TiNi2Si3 (R3m), at 3 GPa by HLE17 → density of electronic states g(E) within roughly 0.2 eV on either side of the Fermi level 0.356 states/eV per atom
KNaLiCu3P2 (R3m) by SOGGA11-X → energy at which optical absorption first reaches 10 per micrometre 2.898 eV, refractive index at a wavelength of 589 nm 2.895, refractive index at a wavelength of 193 nm 2.246, 193 nm extinction coefficient 1.951
C2Cl2FNS (P212121), +1.2% biaxial strain in the (001) plane by rVV10 → mean atomic volume 19.5 Å³/atom [experiment: unstrained C2Cl2FNS (P212121): volume = 20.56 Å³/atom (193 K, diffraction)]
SrO (P63/mmc), -2% biaxial strain in the (11-20) plane by SCAN → R(589 nm) 10.92 %, refractive index at a wavelength of 589 nm 1.987, 589 nm extinction coefficient 0.000, refractive index at a wavelength of 193 nm 1.880, 193 nm extinction coefficient 1.118 [experiment: unstrained SrO (Fm-3m): refractive index = 1.802 (long-wavelength limit, n infinity)]
Zr2Sn (P63/mmc) by HSE06 → incompressibility 116 GPa
FeCoB2 (P21/m), P21/m order with 40% unlike pairs by PBEsol → density of electronic states g(E) within roughly 0.4 eV on either side of the Fermi level 0.715 states/eV per atom, spin polarization ratio near the Fermi energy -29.63 %, maximum spin magnetic moment on a single atom 0.588 Bohr magnetons, total energy with respect to the Amm2-ordered phase 6.127 meV/atom
Pd2Pt2Cu (Cmcm) by PBEsol → mean atomic volume 14.1 Å³/atom
Nb2W3S2Se8 (P3m1) by rev-vdW-DF2 → mean atomic volume 20.3 Å³/atom
PtNi2Si4 (R-3m) by PBEsol+DMFT → largest long-lived d-shell local moment in the paramagnetic state 0.000 Bohr magnetons, max. d-shell μ_inst 0.971 Bohr magnetons, QP mass enhancement 1.043
Al7NAs6 (R3m) by r2SCAN → CBM effective mass 0.19 m_0
GeSi13 (Cm), +1.6% uniaxial strain along [010] by LDA → calculated band gap 0.41 eV
Ta2Cr3Ru (R-3m) by AM05 → density of electronic states g(E) within roughly 0.2 eV on either side of the Fermi level 1.439 states/eV per atom
tetragonal SrRuO3 (I4/mcm), at 1.5 GPa by r2SCAN → mean atomic volume 12.1 Å³/atom [experiment: SrRuO3 (Pnma) at ambient pressure: volume = 12.08 Å³/atom (diffraction)]
MgTaCoAu (P4mm), on the lattice of MgTaPtAu by r2SCAN → mean nearest-neighbor separation 2.699 Å, average nearest-neighbor distance at the 12-coordinate Co site 2.751 Å
Ru5Ir2Ni (R-3m), on the lattice of Ru5Co2Ni by r2SCAN → mean nearest-neighbor separation 2.422 Å, average nearest-neighbor distance at the 3-coordinate Ir site 2.432 Å
Ta2WVO8 (P3m1) by r2SCAN+rVV10 → crystal density 8.663 g/cc, mean nearest-neighbor separation 2.038 Å, a 2.881 Å, c lattice constant 19.33 Å, average nearest-neighbor distance at the 3-coordinate O site 2.039 Å